PBE run on Sr₂PbMgNb₂O₉ (No. 164), at a pressure of 10 GPa finished: volume per atom = 12.4 Å^3/atom
PET-OMat-S (machine-learned potential) run on WMo (No. 65), -1% biaxial strain parallel to (100) finished: minimum optical phonon frequency ω_min at the Γ point (imaginary modes negative) = 137.3 cm-1
PBEsol run on W7Mo (P-4m2), -1% uniaxial strain along [110] finished: calculated band gap E_g = 0.00 eV
PBEsol run on PdNi₃ (No. 225), at a pressure of 12 GPa finished: cell length a = 5.619 Å, calculated density = 10.58 g/cc, mean distance to the closest neighbouring atom = 2.433 Å, shortest Ni–X distance (X in the first shell) = 2.433 Å, longest Ni bond length in the first coordination shell = 2.433 Å, volumetric change = -5.093 %
GW (G₀W₀@PBE) run on Ga₂AlAs₃ (No. 156) finished: calculated band gap E_g = 1.20 eV
r2SCAN run on Ga7Te10 (R32), -1.2% uniaxial strain along [1-100] finished: volume per atom = 32.3 Å^3/atom; vs observed: unstrained Ga7Te10 (R32): volume = 31.10 Å³/atom (diffraction)
SevenNet-0 (machine-learned potential) run on AlCu (No. 129) finished: total energy with respect to the CsCl structure type = -4.91 meV atom⁻¹
PBEsol run on L12 YPt3 (Pm-3m) (remark: without LO-TO splitting) finished: highest optical phonon frequency at Γ = 204 cm-1
SCAN run on AuAgCu₂In₂ (No. 187) finished: mean density of states in a window of roughly ±0.2 eV centred on E_F = 0.223 states/eV per atom
HSE06 run on zinc-blende GaAs (F-43m) finished: calculated band gap E_g = 1.14 eV; vs observed: band gap = 1.43 eV (zincblende)
EAM (force field) run on Fe₆CoPt (No. 123) finished: Hill-averaged shear modulus G_H = 85.37 GPa, Young's modulus E in the Hill approximation = 225.5 GPa, elastic constant C11 = 363.4 GPa, elastic constant C12 = 96.62 GPa, elastic constant C13 = 178.1 GPa, elastic constant C33 = 257.1 GPa
PBE run on Sn₂Ge₃Si₃ (No. 8), [100] axis strained uniaxially by +1% finished: mean density of states in a window of roughly ±0.2 eV centred on E_F = 0.041 states/eV per atom, strain energy = 0.866 meV atom⁻¹, uniaxial stress (tension positive) = 1.157 GPa
LDA run on Si₂GeN₄ (No. 11), [100] axis strained uniaxially by -1% finished: directionally averaged hole effective mass (harmonic mean) = 1.125 m_0, strain energy = 0.919 meV atom⁻¹, uniaxial stress (tension positive) = -2.575 GPa
r2SCAN run on In5P3As2 (Cm), +2.4% uniaxial strain along [010], other dimensions held finished: mean distance to the closest neighbouring atom = 2.588 Å, shortest As–X distance (X in the first shell) = 2.647 Å, longest As bond length in the first coordination shell = 2.655 Å
PET-OMAD-S (machine-learned potential) run on Au4Ag (C2/m) finished: bulk modulus = 147 GPa
MACE-MPA-0 (machine-learned potential) run on CoVSi₂ (No. 4) finished: Hill-averaged shear modulus G_H = 89.87 GPa, Young's modulus E in the Hill approximation = 232.8 GPa